First-principles data

DFT (PBEsol) predicts that hafnium niobium titanium oxide (HfNbTi₂O₈) (#89) (-1.6% (100) biaxial strain) has a lattice constant c of 4.761 Å.
DFT (PBE) predicts that hafnium titanium sulfide (HfTiS₄) (#119) (+0.5% (100) biaxial strain) has a volume of 22.5 Å³ per atom.
rev-vdW-DF2 gives rhenium molybdenum telluride (ReMoTe₄) (#187) a density of states within about 0.2 eV of the Fermi level of 0.645 states/eV per atom.
LDA (VWN) predicts that hexagonal tantalum disilicide has a density of states within about 0.2 eV of the Fermi level of 0.367 states/eV per atom.
SevenNet-l3i5 (machine-learned potential) gives AgCo2Ni (I4/mmm) a volume of 12.7 Å³ per atom.
PBE+D3(BJ) predicts that ReMo₃S₅Se₃ (#6) (-0.75% (001) biaxial strain) (remark: doubtful: the cell may not be fully relaxed) has a lattice constant c of 12.37 Å, a mean distance to the nearest neighbour of 2.427 Å, a shortest distance from Se to its first shell of neighbours of 2.509 Å, a longest distance from Se to its first shell of neighbours of 2.547 Å and a strain normal to the (001) plane of 0.245 %.
DFT (PBE) predicts that In₂AsSb (#166) has a density of states within about 0.2 eV of the Fermi level of 0.545 states/eV per atom.
PBE+D3(BJ) gives GaIn₃Se₃S (#156) a hole mass (harmonic mean over directions) of 0.164 m_e.
EAM (force field) gives intermetallic NiAgCu₂ (#3) a shear modulus (Hill average) of 22.12 GPa, a Young's modulus (Hill average) of 62.34 GPa, a Poisson's ratio (Hill average) of 0.409, a longitudinal speed of sound in a polycrystal of 3.972 km/s, a transverse speed of sound in a polycrystal of 1.557 km/s and an elastic Debye temperature of 221.4 K.
r2SCAN+rVV10 gives Se (P3121) (remark: doubtful: it relaxed to a cell whose proportions differ from the given one's by over 8%) a volume of 26.8 Å³ per atom. As measured, it has a volume of 27.10 Å³/atom (diffraction).
DFT (PBE) predicts that intermetallic CaCo₂Ga₃ (#63) has a largest spin moment on one atom of 0.000 μB.
MACE-MPA-0 (machine-learned potential) gives SnSiC₂ (#156) (in the PbSiC₂ lattice) a shear modulus (Hill average) of 76.82 GPa, a Young's modulus (Hill average) of 185.0 GPa, an elastic constant C11 of 216.5 GPa, an elastic constant C12 of 62.45 GPa, an elastic constant C13 of 33.13 GPa and an elastic constant C33 of 248.3 GPa.
PBE0 gives anatase TiO2 (I41/amd) a calculated smallest direct gap of 4.792 eV. In experiments on it, the smallest direct gap is 3.98 eV (anatase, experiment quoted from earlier work).
DFT (PBE) predicts that intermetallic CoAuCu₂Sn₄ (#156) (-1% uniaxial strain parallel to [11-20]) has a density of states within about 0.2 eV of the Fermi level of 0.430 states/eV per atom, an energy relative to the unstrained cell of 0.490 meV/atom and a uniaxial stress, positive in tension of -0.793 GPa.
DFT (PBEsol) predicts that octalithium stannate (#148) has a lattice constant a of 5.457 Å, a lattice constant c of 15.28 Å, a density of 3.418 g/cm³, a mean distance to the nearest neighbour of 1.923 Å, a shortest distance from O to its first shell of neighbours of 1.875 Å and a longest distance from O to its first shell of neighbours of 2.119 Å. Measurements on Li8SnO6 (R-3) find a = 5.46, c = 15.28 Å (X-ray diffraction).
r2SCAN+D3(BJ) gives 2H-tantalum diselenide a volume of 22.3 Å³ per atom. Measurements on it find a volume of 21.58 Å³/atom (diffraction).
PET-MAD-S 1.6+D3(BJ) (machine-learned potential) gives cubic potassium niobium oxide (+2% (001) biaxial strain) (remark: without LO-TO splitting) a highest zone-center phonon frequency of 458 cm⁻¹. In experiments on unstrained KNbO3 (cubic, Pm-3m), the highest zone-centre phonon is 826 cm⁻¹ (710 K, LO3 mode, IR reflectance).
DFT (PBEsol) gives indium iron oxide (InFeO₃) (#221) (in the LaFeO₃ lattice) a calculated band gap of 0.00 eV.
GW (G0W0 from PBE) gives Ga₂PSb (#115) a calculated smallest direct gap of 0.743 eV.
r2SCAN+D3(BJ) predicts that copper cadmium indium oxide (CuCdInO₃) (#156) has a density of states within about 0.2 eV of the Fermi level of 0.365 states/eV per atom.
DFT (PBEsol) gives sodium lithium copper sulfide (Na₆LiCuS₄) (#12) a formation energy of -0.96 eV per atom.
DFT (PBE) predicts that fluorite-type barium chloride (-0.75% uniaxial strain parallel to [001]) (remark: without LO-TO splitting) has a highest zone-center phonon frequency of 157 cm⁻¹.
LDA+U predicts that cubic perovskite potassium nickel trifluoride (remark: not the ground state) has a lowest optical phonon at the zone centre (negative if imaginary) of 153.9 cm⁻¹.
PET-OMat-S (machine-learned potential) predicts that titanium niobium cobalt silicide (TiNbCo₂Si₂) (#11) has a shear modulus (Hill average) of 100.6 GPa and a Young's modulus (Hill average) of 256.6 GPa.
DFT (PBE) gives intermetallic NiWNb₂Mo₄ (#123) (+1% (001) biaxial strain) (remark: doubtful) an energy relative to the unstrained cell of 3.650 meV/atom.
AM05 predicts that TaNb6P7 (R-3m) has a density of states within about 0.4 eV of the Fermi level of 0.706 states/eV per atom.
hybrid DFT (HSE06) predicts that FeBiO₂S (#99) (+4.5% uniaxial strain parallel to [110]) has a calculated band gap of 2.60 eV.
B3LYP gives lithium copper oxide (Li₃CuO₃) (#136) (+1.5% (001) biaxial strain) a calculated smallest direct gap of 3.217 eV.
PBE+U predicts that lithium palladium iron oxide (LiPd₂FeO₄) (#129) has a volume of 12.6 Å³ per atom.
DFT (PBEsol) gives Nb2TiVSe8 (C2/m) (+1.5% biaxial strain in the (001) plane, other dimensions held) a mean distance to the nearest neighbour of 2.522 Å, a shortest distance from Se to its first shell of neighbours of 2.485 Å and a longest distance from Se to its first shell of neighbours of 2.588 Å.
DFT (PBEsol) gives lead zirconium tin oxide (Pb₃Zr₂SnO₉) (#99) a density of 8.320 g/cm³, a mean distance to the nearest neighbour of 2.141 Å, a lattice constant a of 4.122 Å, a lattice constant c of 12.53 Å and a mean distance from the Zr site to its first shell of neighbours of 2.078 Å.
PBE+D3(BJ) gives potassium sodium zinc fluoride (KNaZn₂F₆) (#225) a volume of 13.4 Å³ per atom.